First-principles data

AlB2-type HfB2 (P6/mmm) (+1.5% uniaxial strain along [11-20]) was studied in TPSS, where its volume per atom equals 9.9 Å³ per atom. Experiment gives unstrained HfB2 (P6/mmm) a volume of 9.90 Å³/atom (diffraction).
BTe (#166) was studied in HSE06+D3(BJ), where its calculated direct gap Eg,dir equals 3.317 eV.
Y₃AuAl₃Si₂ (#189) was studied in MS-PBEl, where its calculated band gap Eg equals 0.00 eV.
Within DFT (LDA), TlZnInI₂Br₄ (#5) is found to have a volume per atom of 32.0 Å³ per atom.